{"compound": "B2 MgTl", "space_group": "Pm-3m", "method": "r2SCAN", "mean atomic volume [Å3/atom]": 24.0, "experimental value": "volume = 23.88 Å³/atom (diffraction)"}
{"compound": "Ga2AlPAs2", "space_group": "I-4m2", "method": "PBE", "mean atomic volume [Å3/atom]": 22.9}
{"compound": "Li2CaGeO4", "space_group": "I-42m", "system": "+1.5% biaxial strain in the (001) plane", "method": "PBEsol+D3", "mean atomic volume [Å3/atom]": 10.8, "experimental value": "unstrained Li2CaGeO4 (I-42m): volume = 10.89 Å³/atom (diffraction)"}
{"compound": "cubic ZnSe", "system": "at 2 GPa", "method": "LDA", "mean atomic volume [Å3/atom]": 20.9, "experimental value": "ZnSe (F-43m) at ambient pressure: volume = 22.76 Å³/atom (diffraction)"}
{"compound": "Ba", "space_group": "Im-3m", "method": "LDA", "mean atomic volume [Å3/atom]": 49.7, "experimental value": "volume = 63.44 Å³/atom (300 K, diffraction)"}
{"compound": "tetragonal CaC2", "system": "at 10 GPa", "method": "PET-OMAD-S+D3(BJ) (machine-learned potential)", "mean atomic volume [Å3/atom]": 13.1, "experimental value": "CaC2 (P-1) at ambient pressure: volume = 16.32 Å³/atom (diffraction)"}
{"compound": "rutile GeO2", "space_group": "P42/mnm", "system": "started as rutile", "method": "rigid-ion Morse (force field)", "mean atomic volume [Å3/atom]": 9.4, "experimental value": "volume = 9.23 Å³/atom (diffraction)"}
{"compound": "AlB2N3", "space_group": "I-4m2", "system": "+1.6% biaxial strain in the (001) plane", "method": "MACE-MPA-0+D3(BJ) (machine-learned potential)", "mean atomic volume [Å3/atom]": 7.4}